[GGA-PBE] rhombohedral MnO3V (#155): highest spin moment of any atom = 4.010 Bohr magnetons
[GGA-PBE] Si2P2O (I4/mmm): ρ = 2.293 g/cm3, average nearest-neighbor distance = 1.928 Å, unit-cell parameter a = 4.410 Å, cell parameter along the c axis = 9.988 Å, average P-site bond length (4 nearest neighbors) = 2.367 Å
[MEAM (force field)] orthorhombic CoFe (#35), (010) in-plane biaxial strain of +4.5%, no out-of-plane cell relaxation: strain energy = 61.02 meV atom⁻¹, ⟨σ_∥⟩ (tension positive) = 16.79 GPa
[GGA-PBEsol] rhombohedral C2CrTa (#166): ρ = 10.94 g/cm3, average nearest-neighbor distance = 2.114 Å, unit-cell parameter a = 3.073 Å, cell parameter along the c axis = 14.31 Å, average Cr-site bond length (6 nearest neighbors) = 2.090 Å
[r²SCAN] orthorhombic AlMgMnO4 (#74): net spin moment = 0.0 μB/atom
[LDA] trigonal Ge2In2O5 (#164) (remark: doubtful: the gap is so narrow that the bands may be inverted): hole effective mass (harmonic mean over directions) = 1.191 m_e
[LDA] tetragonal ClFSr (#129), in the BaFCl lattice: calculated direct gap E_g,dir = 5.206 eV
[LDA] monoclinic Co2CrCuO4 (#12), under biaxial strain of +1% in the (001) plane: net spin moment = 0.5 μB/atom
[LDA] tetragonal InSnTe2 (#123), under biaxial strain of +0.5% in the (001) plane: density of states N(E) averaged over approximately E_F ± 0.2 eV = 0.416 states/eV per atom, average electron speed at the Fermi level = 6.195 10⁵ m/s, strain energy = 0.291 meV atom⁻¹, ⟨σ_∥⟩ (tension positive) = 0.542 GPa
[PBE+U] monoclinic B2C2Fe5Gd2 (#12): unit-cell parameter a = 9.648 Å, lattice constant b = 4.944 Å, cell parameter along the c axis = 6.981 Å, angle between the a and c axes of the conventional cell = 127.7 °
[HSE06] rhombohedral AlInPSb (#160), in the InAlAsSb lattice: calculated band gap E_g = 0.7 eV
[GGA-PBE] MoSe2, sheet: calculated band gap E_g = 1.4 eV
[SevenNet-l3i5 (machine-learned potential)] cubic GaLi2Pt (#216), (110) in-plane biaxial strain of +3%, no out-of-plane cell relaxation: strain energy = 12.28 meV atom⁻¹, ⟨σ_∥⟩ (tension positive) = 4.293 GPa
[LAK] H2MnO2 (C2/m), +2% uniaxial strain along [100], other dimensions held: highest spin moment of any atom = 4.560 Bohr magnetons [experimental value: unstrained H2MnO2 (P-3m1): ordered moment = 4.95 μB (powder, for Mn, low-temperature magnetic structure determination)]
[GGA-PBEsol] cubic SZn: total energy with respect to the R3m structure = -1.35 meV atom⁻¹
[GGA-PBEsol] tetragonal HfO6Sr2Ti (#123), +0.5% uniaxial deformation along [110]: strain energy = 0.278 meV atom⁻¹, uniaxial stress (tension positive) = 1.585 GPa